Simulation summary

KRbSn2O3 [R-3m, no. 166] / LDA / mean atomic volume 20.8 Å^3/atom
antifluorite Li2S [Fm-3m, no. 225] / PET-OMat-S (machine-learned potential) / mean atomic volume 15.4 Å^3/atom [expt.: volume = 15.62 Å³/atom (diffraction)]
Lu3Sc5Te [P-62m, no. 189] / PET-OMat-S (machine-learned potential) / mean atomic volume 25.9 Å^3/atom
SiGe3 [P3m1, no. 156], (0001) plane strained biaxially by +2% / GGA-PBE / mean atomic volume 23.8 Å^3/atom
ZrTi2N3 [Immm, no. 71], (001) plane strained biaxially by -2% / r²SCAN / mean atomic volume 10.2 Å^3/atom
HfSiO4 [P-421m, no. 113], at 10 GPa / r²SCAN / mean atomic volume 9.6 Å^3/atom [expt.: HfSiO4 (I41/amd) at ambient pressure: volume = 10.73 Å³/atom (diffraction)]
Pd4SiGe3 [I4mm] / r²SCAN / mean atomic volume 15.4 Å^3/atom
Bi2Te2Se [R-3m, no. 166], (0001) plane strained biaxially by -1% / GFN1-xTB (tight binding) / mean atomic volume 28.3 Å^3/atom
CdZnTe2 [P3m1, no. 156] / PET-OMat-S (machine-learned potential) / mean atomic volume 32.9 Å^3/atom
ScAlN2 [P3m1, no. 156] / AM05 / mean atomic volume 12.3 Å^3/atom
BaSrZrTiO6 [Pmm2], -0.8% uniaxial strain along [001] / PET-OMAD-S+D3(BJ) (machine-learned potential) / mean atomic volume 12.9 Å^3/atom
TaP [P-6m2, no. 187] / PBE+rVV10L / mean atomic volume 15.8 Å^3/atom
CoNiGe2Si2 [R-3m] / RPBE / mean atomic volume 14.7 Å^3/atom
BaCu2As2 [I4/mmm, no. 139] / GGA-PBE / mean atomic volume 21.2 Å^3/atom
Ca2AuN [Fm-3m, no. 225] / GGA-PBEsol / mean atomic volume 18.5 Å^3/atom [expt.: Ca2AuN (Cmcm): volume = 19.89 Å³/atom (diffraction)]
Li2PtF6 [P42/mnm], +1% biaxial strain in the (001) plane / GGA-PBEsol / mean atomic volume 11.1 Å^3/atom [expt.: unstrained Li2PtF6 (P42/mnm): volume = 10.93 Å³/atom (150 K, diffraction)]
W3AlC2 [P63/mmc], +2.25% biaxial strain in the (0001) plane / LDA / mean atomic volume 12.4 Å^3/atom
bcc Ta, at 5 GPa / GGA-PBE / mean atomic volume 17.8 Å^3/atom [expt.: Ta (Im-3m) at ambient pressure: volume = 18.01 Å³/atom (diffraction)]
Ba2YCu5S6 [C2/m, no. 12] / MACE-MPA-0 (machine-learned potential) / mean atomic volume 20.7 Å^3/atom
Cd3HgZn2Se6 [P3m1, no. 156] / GGA-PBE / mean atomic volume 27.7 Å^3/atom
NbCo [Pm-3m] / GGA-PBEsol / mean atomic volume 14.0 Å^3/atom
Rb2LiLuCl6 [R-3m, no. 166] / r²SCAN / mean atomic volume 27.3 Å^3/atom
Sn3TiS5Se3 [P3m1] / rVV10 / mean atomic volume 23.9 Å^3/atom
wurtzite ZnS, uniaxial [0001] strain of +2.25% / GGA-PBEsol / mean atomic volume 19.5 Å^3/atom [expt.: unstrained ZnS (P63mc): volume = 19.81 Å³/atom (diffraction)]
LaSiGeTaO8 [I-4m2], +1.5% biaxial strain in the (100) plane / PET-OMAD-S (machine-learned potential) / mean atomic volume 12.6 Å^3/atom
Co3Ni2Si10 [C2/m, no. 12], uniaxial [001] strain of -1% / GGA-PBEsol / mean atomic volume 12.5 Å^3/atom
Pt3NiGe2Si2 [Pm, no. 6], (100) plane strained biaxially by +2% / GGA-PBE / mean atomic volume 15.8 Å^3/atom
Ge3Si3N8 [R-3m, no. 166], (0001) plane strained biaxially by +0.5% / PBE+D3(BJ) / mean atomic volume 9.3 Å^3/atom
GeH4 [Cmcm, no. 63] / LDA / mean atomic volume 7.8 Å^3/atom
rock-salt VN [Fm-3m] / GFN1-xTB (tight binding) / mean atomic volume 8.3 Å^3/atom [expt.: volume = 8.77 Å³/atom (diffraction)]
RbOH [P21/m, no. 11], (001) plane strained biaxially by +0.8% / GGA-PBE / mean atomic volume 18.5 Å^3/atom
1T-TiSe2 / optB88-vdW / mean atomic volume 22.6 Å^3/atom [expt.: volume = 21.80 Å³/atom (diffraction)]